- RuW$_2$C$_2$N in Amm2, orthorhombic: PBEsol (remark: without LO-TO splitting) maximum zone-center phonon frequency (no LO-TO splitting) 738 1/cm
- TiSTe in P$\bar{3}$m1, trigonal: r2SCAN+rVV10 (remark: without LO-TO splitting) maximum zone-center phonon frequency (no LO-TO splitting) 358 1/cm
- Ru$_2$Al$_3$ in I4/mmm, tetragonal, (110) plane strained biaxially by -4.5%, remaining dimensions unchanged: r2SCAN (remark: without LO-TO splitting) maximum zone-center phonon frequency (no LO-TO splitting) 481 1/cm
- InCuAsO$_4$ in I$\bar{4}$, tetragonal, in the AgCuAsO$_4$ lattice: PBEsol (remark: without LO-TO splitting) maximum zone-center phonon frequency (no LO-TO splitting) 728 1/cm
- Ti2AuZn in I4/mmm: HSE06 (remark: without LO-TO splitting) maximum zone-center phonon frequency (no LO-TO splitting) 273 1/cm
- AuC$_2$N$_3$ in Cmcm, orthorhombic, -1.2% isotropic strain within the (001) plane: HSE06+D3 (remark: without LO-TO splitting) maximum zone-center phonon frequency (no LO-TO splitting) 2525 1/cm
- CdHg$_3$ZnS$_5$ in R3m, rhombohedral, P = 2 GPa: r2SCAN (remark: without LO-TO splitting) maximum zone-center phonon frequency (no LO-TO splitting) 335 1/cm
- YZrAs$_2$ in R$\bar{3}$m, rhombohedral, in the YZrP$_2$ lattice: PET-OMAD-S (machine-learned potential) (remark: without LO-TO splitting) maximum zone-center phonon frequency (no LO-TO splitting) 273 1/cm
- LuSi in Cmcm, on the lattice of HfSi: HSE06 (remark: without LO-TO splitting) maximum zone-center phonon frequency (no LO-TO splitting) 438 1/cm
- Ca$_3$Se$_2$Te in P$\bar{3}$m1, trigonal: r2SCAN (remark: without LO-TO splitting) maximum zone-center phonon frequency (no LO-TO splitting) 248 1/cm
- K$_2$NaI$_2$Br in Immm, orthorhombic: r2SCAN (remark: without LO-TO splitting) maximum zone-center phonon frequency (no LO-TO splitting) 139 1/cm
- Bi$_2$In$_2$S$_5$O in P1, triclinic, -1.5% isotropic strain within the (010) plane: PBEsol (remark: without LO-TO splitting) maximum zone-center phonon frequency (no LO-TO splitting) 467 1/cm
- Mo$_2$NbSb in P4$_2$/mmc, tetragonal: PET-MAD-S 1.6 (machine-learned potential) (remark: without LO-TO splitting) maximum zone-center phonon frequency (no LO-TO splitting) 288 1/cm
- NbMo$_7$ in Cmmm, orthorhombic: PBEsol (remark: without LO-TO splitting) maximum zone-center phonon frequency (no LO-TO splitting) 273 1/cm
- CsF$_2$ in I4/mmm, tetragonal: HISS (remark: doubtful: the differences between the cells may be largely numerical noise or rounding; without LO-TO splitting) maximum zone-center phonon frequency (no LO-TO splitting) 302 1/cm
- Ca$_6$S$_5$Se in C2/m, monoclinic, P = 6 GPa: PBEsol (remark: without LO-TO splitting) maximum zone-center phonon frequency (no LO-TO splitting) 300 1/cm
- wurtzite CdTe in P6$_3$mc, hexagonal: r2SCAN (remark: without LO-TO splitting) maximum zone-center phonon frequency (no LO-TO splitting) 142 1/cm [experiment: CdTe (F-43m): highest zone-centre phonon 141 cm⁻¹ (Raman scattering)]
- CaHe$_2$TiF$_6$ in Fm$\bar{3}$m, cubic: PBEsol (remark: without LO-TO splitting) maximum zone-center phonon frequency (no LO-TO splitting) 641 1/cm
- La$_2$Co$_2$AlSi in P4mm, tetragonal: HISS (remark: without LO-TO splitting) maximum zone-center phonon frequency (no LO-TO splitting) 380 1/cm
- BaCF in C2/m: r2SCAN (remark: without LO-TO splitting) maximum zone-center phonon frequency (no LO-TO splitting) 1904 1/cm
- Be$_2$Ge$_2$P$_3$As in C2, monoclinic: PET-OMat-S (machine-learned potential) (remark: without LO-TO splitting) maximum zone-center phonon frequency (no LO-TO splitting) 591 1/cm
- SrO$_2$ in Cmcm, orthorhombic, uniaxial [001] strain of +2.25%, laterally clamped: r2SCAN+D3(BJ) (remark: without LO-TO splitting) maximum zone-center phonon frequency (no LO-TO splitting) 888 1/cm [experiment: unstrained SrO2 (I4/mmm): highest zone-centre phonon 865 cm⁻¹ (powder, Raman)]
- Zn$_4$SiGeO$_8$ in F$\bar{4}$3m, cubic: r2SCAN (remark: without LO-TO splitting) maximum zone-center phonon frequency (no LO-TO splitting) 797 1/cm
- LaBiAl$_2$O$_6$ in R3, rhombohedral: r2SCAN (remark: without LO-TO splitting) maximum zone-center phonon frequency (no LO-TO splitting) 752 1/cm
- Cs2ThBr5I in I4mm, tetragonal, [100] axis strained by +1.6%, remaining dimensions unchanged: PET-MAD-S 1.6 (machine-learned potential) (remark: without LO-TO splitting) maximum zone-center phonon frequency (no LO-TO splitting) 179 1/cm
- RbTaF$_6$ in Fm$\bar{3}$m, cubic: SG4 (remark: without LO-TO splitting) maximum zone-center phonon frequency (no LO-TO splitting) 682 1/cm
- Ga$_3$AlP$_2$Sb$_2$ in P3m1, trigonal, -1% [11$\bar{2}$0] uniaxial strain: r2SCAN (remark: without LO-TO splitting) maximum zone-center phonon frequency (no LO-TO splitting) 429 1/cm
- Au$_2$CuAl$_3$ in P$\bar{3}$m1, trigonal: HSE06 (remark: without LO-TO splitting) maximum zone-center phonon frequency (no LO-TO splitting) 272 1/cm
- MgZn$_4$S$_5$ in R$\bar{3}$m, rhombohedral: PBEsol (remark: without LO-TO splitting) maximum zone-center phonon frequency (no LO-TO splitting) 360 1/cm
- VRuPt2 in P4/mmm, on the lattice of VFePt2: PBEsol (remark: without LO-TO splitting) maximum zone-center phonon frequency (no LO-TO splitting) 250 1/cm
- NaInCl$_4$ in I$\bar{4}$, tetragonal: PBEsol (remark: without LO-TO splitting) maximum zone-center phonon frequency (no LO-TO splitting) 318 1/cm
- Hg2Zn3S2Te3 in R3m, +1% biaxial strain in the (10-10) plane: r2SCAN (remark: without LO-TO splitting) maximum zone-center phonon frequency (no LO-TO splitting) 312 1/cm